According to MACE-MPA-0+D3(BJ) (machine-learned potential), In2Ga2SSe3 [P3m1, no. 156] (-1% equibiaxial strain in (0001)) has a volume per atom of 26.3 Å^3/atom.
According to WC, ZrN [P63/mmc, no. 194] has a volume per atom of 11.8 Å^3/atom. Measurements on ZrN (Fm-3m) find a volume of 11.99 Å³/atom (diffraction).
At the GGA-PBE level, HfZrO4 [Pc, no. 7] (+0.5% equibiaxial strain in (100)) shows a volume per atom of 11.5 Å^3/atom.
According to PET-OMAD-S (machine-learned potential), ZrCuSiAs [P4/nmm] (+1% biaxial strain in the (001) plane) has a volume per atom of 15.9 Å^3/atom.